Calculated properties

crystal  symmetry  theory  volume per atom [Å³/atom]  expt.
tellurium trioxide  Fd-3m, no. 227  r2SCAN  15.7  TeO3 (R-3c): volume 11.27 Å³/atom (diffraction)
SrCd  Pm-3m  r2SCAN  32.9  volume 32.07 Å³/atom (diffraction)
NbZr2P3  P6_3/mmc, no. 194  PBEsol  17.3  -
Pt3Sb2  Ibam, no. 72  r2SCAN  19.3  -
Zn2SrBaO4  Amm2, no. 38  r2SCAN  14.6  -
Pa2C2S  P-3m1, no. 164  r2SCAN  18.0  -
SbO2F  C2/c, no. 15  r²SCAN+D4  12.4  -
RbH2PO4  P1  HSE06  14.8  RbH2PO4 (Fdd2): volume 13.04 Å³/atom (diffraction)